DFT results

- BaMg₂SeS₂ (space group No. 71): PET-OMat-S (machine-learned potential) highest zone-center phonon frequency of the computed cell 305.9 1/cm, formation energy referenced to the Immm phases of BaMg₂S₃ and BaMg₂Se₃ -8.423 meV per atom
- Mg3NiO4 (space group Pm-3m), -1.5% uniaxial strain along [110]: r²SCAN highest zone-center phonon frequency of the computed cell 579.6 1/cm, largest local magnetic moment (spin contribution) 1.569 Bohr magnetons, ΔE vs. the undeformed cell 2.117 meV per atom, uniaxial stress σ (positive in tension) -4.970 GPa
- Ag₂SiTe₃ (space group No. 8): PBEsol highest zone-center phonon frequency of the computed cell 358.9 1/cm
- SbAsO4 (space group I41/a): MACE-MPA-0+D3(BJ) (machine-learned potential) highest zone-center phonon frequency of the computed cell 735.8 1/cm
- Ba₂Sr₃CaO₆ (space group No. 12): r²SCAN highest zone-center phonon frequency of the computed cell 406.3 1/cm
- Rb₃Cu₂I₅ (space group No. 71): MACE-MPA-0 (machine-learned potential) highest zone-center phonon frequency of the computed cell 156.1 1/cm
- In₂SeBr₂Cl₂ (space group No. 69): HSE06 highest zone-center phonon frequency of the computed cell 250.4 1/cm, formation energy referenced to the I4/mmm phases of In₂SeCl₄ and In₂SeBr₄ 0.421 meV per atom
- MgSnO₃ (space group No. 74): PBEsol highest zone-center phonon frequency of the computed cell 717.8 1/cm
- Sn₃Si₂ (space group No. 160): PBEsol highest zone-center phonon frequency of the computed cell 433.2 1/cm
- CrWPt₂ (space group No. 12): PET-OMat-S (machine-learned potential) highest zone-center phonon frequency of the computed cell 222.6 1/cm
- BaCd₂N₂ (space group No. 164): PBEsol (remark: doubtful: it relaxed to a cell whose proportions differ from the given one's by over 8%) highest zone-center phonon frequency of the computed cell 439.4 1/cm
- rhombohedral perovskite LaCrO₃: r²SCAN (remark: not the ground state) highest zone-center phonon frequency of the computed cell 728.4 1/cm, largest local magnetic moment (spin contribution) 2.515 Bohr magnetons [measured: LaCrO3 (Pnma): ordered moment 2.49 μB (powder, for Cr, neutron diffraction)]
- V3PdAu (space group Fmm2): SevenNet-0 (machine-learned potential) highest zone-center phonon frequency of the computed cell 402.4 1/cm
- Ca₂VO₃ (space group No. 71), uniaxial [010] strain of +1.6%: PET-OMat-S (machine-learned potential) highest zone-center phonon frequency of the computed cell 468.3 1/cm, ΔE vs. the undeformed cell 1.997 meV per atom, uniaxial stress σ (positive in tension) 3.043 GPa
- NbCo₂ (space group No. 71): PET-OMat-S (machine-learned potential) highest zone-center phonon frequency of the computed cell 282.2 1/cm
- Sr₂CuAg₃Te₄ (space group No. 21): PET-OMat-S (machine-learned potential) highest zone-center phonon frequency of the computed cell 129.4 1/cm, formation energy referenced to the I4/mmm phases of SrAg₂Te₂ and SrCu₂Te₂ 13.53 meV per atom
- ZnSe (space group No. 136): Stillinger-Weber (force field) highest zone-center phonon frequency of the computed cell 383.8 1/cm
- 3R delafossite YCuO₂: AM05 highest zone-center phonon frequency of the computed cell 665.6 1/cm
- CsRbAu₂H₆ (space group No. 119): SevenNet-0 (machine-learned potential) highest zone-center phonon frequency of the computed cell 1735 1/cm
- Hg₃ZnS₃Se (space group No. 6): r²SCAN highest zone-center phonon frequency of the computed cell 300.4 1/cm
- MgCdPb4S2Se4 (space group Cm): r²SCAN highest zone-center phonon frequency of the computed cell 296.7 1/cm, formation energy referenced to the Cmc21 phases of MgPb₂SSe₂ and CdPb₂SSe₂ 0.342 meV per atom
- Ba2CrTaO6 (space group Fm-3m): Hartree-Fock (remark: not the ground state) highest zone-center phonon frequency of the computed cell 858.3 1/cm, largest local magnetic moment (spin contribution) 2.776 Bohr magnetons
- ZrPtNiZn (space group No. 44): PET-OMat-S (machine-learned potential) highest zone-center phonon frequency of the computed cell 202.1 1/cm
- In₂Sb₂TeSe₅ (space group No. 6): rVV10 highest zone-center phonon frequency of the computed cell 182.4 1/cm, formation energy referenced to the R3m phases of InSbTe₃ and InSbSe₃ 15.32 meV per atom, hole conductivity effective mass (directional harmonic mean) 0.347 m_e
- La3PS2 (space group C2/m): PET-OMAD-S (machine-learned potential) highest zone-center phonon frequency of the computed cell 261.5 1/cm
- Ga₃AlP₂As₂ (space group No. 8): MACE-MPA-0 (machine-learned potential) highest zone-center phonon frequency of the computed cell 406.6 1/cm
- PbSn₃Te₃Se (space group No. 38): SG4 (remark: doubtful: the cells may differ in a second way, such as a distortion that only some of them made, so their differences needn't come from the stated change) highest zone-center phonon frequency of the computed cell 128.7 1/cm
- wurtzite HgSe: PBEsol highest zone-center phonon frequency of the computed cell 175.4 1/cm
- VSn₃O₈ (space group No. 71): HSE06 highest zone-center phonon frequency of the computed cell 800.9 1/cm, largest local magnetic moment (spin contribution) 0.891 Bohr magnetons
- Cs3LiBr4 (space group Pm-3m): AM05 highest zone-center phonon frequency of the computed cell 95.72 1/cm
- AgMnInTe₃ (space group No. 1), (100) biaxial strain, ε_∥ = +3%, ε_⊥ = 0: PBEsol highest zone-center phonon frequency of the computed cell 183.4 1/cm, largest local magnetic moment (spin contribution) 4.239 Bohr magnetons, ΔE vs. the undeformed cell 15.77 meV per atom, mean in-plane normal stress in the tension-positive convention 2.506 GPa
- Zr₃TiN₄O₂ (space group No. 38): r²SCAN highest zone-center phonon frequency of the computed cell 853.5 1/cm, formation energy referenced to the I4/mmm phases of Zr₂N₂O and Ti₂N₂O 24.31 meV per atom